Computed values

compound  symmetry  case  experiment  functional  remark  result
Ni₂Mo₃Se₄  P-1, No. 2  -  -  r²SCAN  -  elastic shear modulus 28 GPa; Young's modulus of elasticity 72 GPa
Ag₁₆Hg₈Ge₇TcO₃₂  P2, No. 3  -  -  r²SCAN  the magnetic order is undecided  maximum local magnetic moment 0.40 Bohr magnetons; net magnetization 0.01 T; unsigned degree of spin polarisation at EF 4 %; energy change from FM to the most stable non-FM ordering 0.0 meV per magnetic atom
KLaSiSe₄  P2₁, No. 4  -  -  r2SCAN+rVV10  -  elastic shear modulus 13 GPa; Young's modulus of elasticity 34 GPa
Rb₄OBr₂  I4/mmm, No. 139  -  -  r2SCAN+rVV10  -  elastic shear modulus 7 GPa; Young's modulus of elasticity 19 GPa
Ba₈SnW₁₆O₅₁(TeO₃)₇  Cm, No. 8  -  -  HSE  -  calculated band gap with SOC 3.89 eV
Ba₃GaN₃  P6₃/m, No. 176  -  -  r²SCAN  -  lowest antisite pair formation energy 3.41 eV
LiLa12Ag3Ge4S28  P3  (10-11) surface  -  r²SCAN  may be polar  surface formation energy 0.7 J/m²
Hg3(BO3)2  R-3c  -  -  r2SCAN+rVV10  -  E_form -1.4 eV atom⁻¹
arsenopyrite-type RuSbS  -  -  -  HSE  -  calculated minimum direct energy gap 1.72 eV
GdTh₅(131) surface  Cmmm, No. 65  -  -  r²SCAN  -  E_vac − EF 3.6 eV
Bi₂O₂(SO₄)  C2/c, No. 15  (100) slab  -  r2SCAN+rVV10  -  semilocal IP 5.01 eV; E_vac − E_CBM (semilocal DFT) 1.70 eV
Cs₂AgScCl₆  Fm-3m, No. 225  -  -  HSE  -  calculated Eg 4.9 eV
Cs₇SrHg₄Ge₄Te₁₆  P1, No. 1  -  -  HSEsol  -  total magnetic moment per atom 0.0 Bohr magnetons per atom
Cs₂₄Cr₇MoO₂₈  P1, No. 1  -  -  HSE  -  density 4.75 g/cm3; signed distance to the hull of all other phases (positive above) 24 meV atom⁻¹
Pd₃Zn(221) surface  Pm-3m, No. 221  -  -  r²SCAN  -  surface formation energy 1.5 J/m²
GdSbI₆  R3, No. 146  -  -  r2SCAN+rVV10  the magnetic order is undecided  total magnetic moment per atom 0.9 Bohr magnetons per atom
Mg₂Ge₃O₈  C2/m, No. 12  -  -  HSEsol  -  calculated Eg 5.5 eV
Ag₃ZrTe₄  P-43m, No. 215  V_Te (q = 0)  -  r2SCAN+rVV10  -  change in total supercell magnetisation on introducing a vacancy 0.00 Bohr magnetons
PuSi₂ (plutonium disilicide)  P6/mmm, No. 191  -  -  r²SCAN  -  bulk elastic modulus 100 GPa
Bi₄Sb₂S₉  C2/c, No. 15  Br_S  -  the study of a defect (r2SCAN+rVV10, against HSE06's band edges)  -  E_form (mid-gap Fermi level, growth conditions favoring the defect) 0.02 eV
KBrF₄ (potassium tetrafluorobromate)  I4/mcm, No. 140  face: (0 0 1)  -  a learned potential, on slabs that it relaxed and DFT didn't  -  average surface energy of the equilibrium crystal shape from slabs relaxed with a machine-learned potential rather than DFT 0.23 J/m²; Wulff area fraction of the main facet family from slabs relaxed with a machine-learning potential but not with DFT 63 %; equilibrium morphology flatness from MLFF-optimised slabs without DFT re-optimisation 1; equilibrium morphology elongation (slabs optimised with an ML potential, not with DFT) 1.291; ECS sphericity from MLFF-relaxed slabs without DFT relaxation 0.89; proportion of the equilibrium habit covered by {001} faces, based on MLP-relaxed slabs without DFT re-relaxation 0.00 %
CsSbClF₃  Pbca, No. 61  -  CsSbClF3 (I-42m): volume = 23.79 Å³/atom (diffraction)  r²SCAN  -  volume 24 Å^3/atom
Mg₂Ag₅Sn  P4/mmm, No. 123  -  -  r2SCAN+rVV10  -  bulk elastic modulus 87 GPa
Ga₄SnSb₂Se  I-4, No. 82  -  -  HSE  -  calculated Eg 0.4 eV